Computed values

Formula & Space group & Case & Functional & Result \\
\hline
Rh$_3$Ga$_4$ & P4/mmm & (101) slab & r2SCAN+rVV10 & work function 4.65 eV \\
Co$_3$NiSi$_4$ & R3 & Ga as a dilute alloying solute & r2SCAN & heat of solution of Ga -0.09 eV; heat of solution of Ga at saturation 0.20 eV; change of volume by one atom of Ga 2.4 Å³; excess of the heat at saturation over that from the element 0.29 eV \\
Ir$_3$Pd$_{13}$Sb$_{16}$ & P2/m & - & r2SCAN & volume 20.4 Å³/atom \\
Y$_4$As$_3$Se & Pm$\bar{3}$m & - & r2SCAN & formation energy -1.92 eV/atom \\
ordered In$_{0.5}$Ga$_{1.5}$GeS & Pc & - & r2SCAN & theoretical least direct gap 0.93 eV \\
MgZnSiO$_4$ & Pnma & - & HSE06 & theoretical least direct gap 5.59 eV; density 4.12 g/cm³; energy above competing phases 44 meV/atom \\
K2TlIn9Ga6O24 & C2/m & (001) surface & r2SCAN & ionization potential 3.21 eV \\
Sr$_5$O$_2$(AsO$_3$)(AsO$_4$) & P2$_1$ & - & HSE06 & theoretical band gap 4.20 eV \\
Cr$_{31}$Rh$_5$Al$_4$ & P4/mmm & element: Rh & r2SCAN & surface energy of the lowest termination of the easiest face 2.52 J/m²; work function of the lowest termination of the easiest face 4.24 eV \\
LiCaB$_9$ & C2/m & (110) slab & r2SCAN & surface energy 2.05 J/m2 \\
BaLa$_2$Hf$_6$N$_9$ & C2/m & face: (1 0 0) & r2SCAN & surface energy of the lowest termination of (100) 1.02 J/m²; work function of the lowest termination of (100) 1.76 eV \\
LiB6C & Amm2 & interstitial H & r2SCAN+rVV10, against HSE06's band edges & defect's donor level, below the conduction-band bottom 1.01 eV; defect's deepest level, from the nearer band edge 1.01 eV \\
monticellite (calcium magnesium orthosilicate) & Pnma & - & an estimate of Ce³⁺'s light (PBEsol ΔSCF and a learned potential's force constants, scaled to measurement) & estimated energy of Ce³⁺'s 5d-4f emission 3.18 eV \\
Ti$_6$TlB$_{11}$ & R$\bar{3}$m & - & PBEsol & mean surface energy of the equilibrium shape 0.85 J/m²; share of the equilibrium shape on its main form of face 84 %; flatness of the equilibrium shape 10.72; elongation of the equilibrium shape 1 \\
ordered Zr$_{0.25}$Ti$_{0.75}$O$_2$ & Pca2$_1$ & - & HSE06 & theoretical band gap 4.31 eV \\
lanthanum metaphosphate & C222$_1$ & - & DD-r2SCANH with spin-orbit coupling & theoretical band gap 9.77 eV \\